First-principles data

crystal; space group; case; functional; remark; result; expt.
zinc-blende GaN(110) slab; F-43m; slab thickness = 7.9 Å; DFT-PBEsol; -; electron affinity 4.2 eV; GaN (wurtzite, P63mc): electron affinity = 4.1 eV (298 K)
orthorhombic Pt2Pd4GeSi2; Amm2; Fe_Pt (4-fold site), sublattice concentration 1/8; DFT-r2SCAN; -; "density of states within about 0.4 eV of the Fermi level 0.237 states/eV per atom; spin polarisation near the Fermi level -12.29 %; net spin moment of the cell 2.257 μB; largest spin moment on one atom 2.268 μB"; -
cubic GaP; -; Ga_P[0], periodic cell with 32 atoms; PW91; doubtful: the moment doesn't fit the electron count, so bands are partly filled on this k-mesh; "calculated widest gap near the Fermi level 0.896 eV; calculated gap between filled and empty levels 0.000 eV"; undoped GaP (zincblende, F-43m): band gap = 2.25 eV (indirect)
tetragonal BaZnAsF(100) slab; P4/nmm; slab thickness = 6.3 Å; DFT (LDA); doubtful: it includes the strain energy of another functional's geometry; surface energy 0.8 J/m2; -
rhombohedral NiCoSi4; R-3m; Pt_Ni, sublattice concentration 1/4; DFT-PBE; -; substitution energy 0.1 eV; -
Ge2SbGaTeSe4; P3m1; -; rVV10; -; volume 26 Å³/atom; -
trigonal SrCd2P2(0001) slab; P-3m1; slab thickness = 14.6 Å; PW91; -; electron affinity 3.4 eV; -
monoclinic In4Te2SeS; Pm; freestanding sheet, 2-layer slab; PBE+D3(BJ); -; "mean distance to the nearest neighbour 2.703 Å; height between the outermost atoms 13.97 Å; mean spacing of the layers 8.438 Å"; -
rhombohedral MgZnO2(10-10) slab; R-3m; slab thickness = 4.3 Å; HSE06@PBE; -; calculated band gap 2.5 eV; Mg0.5Zn0.5O (alloy): band gap = 4.5 eV (film)
trigonal InGa2N3; P3m1; V_In[0] (site 2 of 2), pure-element reservoirs, 36-atom supercell; SevenNet-l3i5 (machine-learned potential); -; defect formation energy 5.2 eV; -
tetragonal Nb3NiZn(110) slab; I4mm; slab thickness = 9.3 Å; PET-OMat-S (machine-learned potential); -; surface energy 1.7 J/m2; -
TlAlPAs; R3m; Cd substituting for Tl (next to 1 As and 3 P), 1 in 8; MACE-MPA-0 (machine-learned potential); -; substitution energy -0.4 eV; -
cubic K2MoO4; Fd-3m; O_i[0], periodic cell with 28 atoms; DFT-PBEsol; -; "calculated widest gap near the Fermi level 3.091 eV; calculated gap between filled and empty levels 3.091 eV"; -
MoO3; Pm-3m; -; RPBE; -; volume 14 Å³/atom; MoO3 (Pnma): volume = 12.68 Å³/atom (diffraction)
rhombohedral ZnSiS3; R3m; freestanding sheet, 1 monolayer; optB88-vdW; -; density of states within about 0.2 eV of the Fermi level 0.256 states/eV per atom; -
In3GaSe4; P3m1; Ge substituting for In (site 2 of 3), 8.33% Ge; PBE+D3(BJ); -; "lattice constant a 3.955 Å; lattice constant c 16.55 Å; mean distance from the doped site to its 4 nearest neighbours 2.562 Å; change in volume per atom 0.039 %"; -
SnGeS4; P2/m; sheet, 2 layers; PBE+D3(BJ); -; ionization energy 6.4 eV; -
hexagonal Mg2WB6; P6/mmm; Pb_Mg, sublattice concentration 1/8; PET-OMat-S (machine-learned potential); -; substitution energy 3.7 eV; -
fcc Th(110) slab; -; slab thickness = 5.3 Å; DFT-r2SCAN; -; surface energy 1.3 J/m2; -
w-BN(11-20) slab; -; slab thickness = 3.8 Å; DFT-PBEsol; -; calculated smallest direct gap 2.648 eV; BN (hexagonal (layered), P63/mmc): smallest direct gap = 6.42 eV (film, 300 K, photocurrent excitation spectroscopy)
monoclinic GaAl6P7; Cm; Cd_Al (site 3 of 6), sublattice concentration 1/18; DFT-r2SCAN; -; "lattice constant a 16.95 Å; lattice constant b 3.877 Å; lattice constant c 9.520 Å; mean distance from the doped site to its 4 nearest neighbours 2.524 Å; change in volume per atom 0.943 %"; -
tetragonal BaPtSi3(100) slab; I4mm; slab thickness = 6.6 Å; DFT (LDA); doubtful; density of states within about 0.2 eV of the Fermi level 0.511 states/eV per atom; -
α-GeSe; Pnma; freestanding sheet, 1 monolayer; DFT (LDA); -; ionization energy 4.8 eV; GeSe (orthorhombic (GeS-type, Pnma)): ionisation energy = 5.47 eV (photoemission)
ScInSi2O7; C2; Zn substituting for In, 1 in 4; DFT-PBE; -; "calculated widest gap near the Fermi level 3.820 eV; calculated gap between filled and empty levels 0.000 eV"; -
orthorhombic HfZr2N3; Pmmn; Na_Hf, sublattice concentration 1/4; PET-OMat-S (machine-learned potential); -; substitution energy 2.0 eV; -
trigonal Si3GeO8; P3; -; rigid-ion Morse (force field); -; highest zone-centre vibration of the computed cell 1117 cm⁻¹; -
hexagonal ScNbInC; P6_3mc; -; SevenNet-0 (machine-learned potential); -; bulk modulus 121 GPa; -
Pb2SSe; P4/nmm; (100) surface, 4.3 Å film; DFT-r2SCAN; -; "mean distance to the nearest neighbour 2.772 Å; distance between the film's outermost nuclei 2.192 Å; shortest distance between two atoms 2.724 Å"; -
monoclinic Ga3Al2N5; Cm; Si_Al (site 1 of 2), sublattice concentration 1/6; PET-OMat-S (machine-learned potential); -; substitution energy 0.9 eV; -
NbMo2Al; Ama2; -; DFT-r2SCAN; doubtful; density of states within about 0.4 eV of the Fermi level 0.590 states/eV per atom; -
scheelite-type ZrGeO4(001) slab; -; slab thickness = 5.3 Å; DFT-PBEsol; -; surface energy 1.1 J/m2; -
monoclinic ZrS2(001) slab; P2_1/c; slab thickness = 6.2 Å; HSE06@PBE; -; ionization energy 7.0 eV; ZrS2 (P-3m1): ionisation energy = 6.9 eV (single crystal, (001) face, photoemission threshold)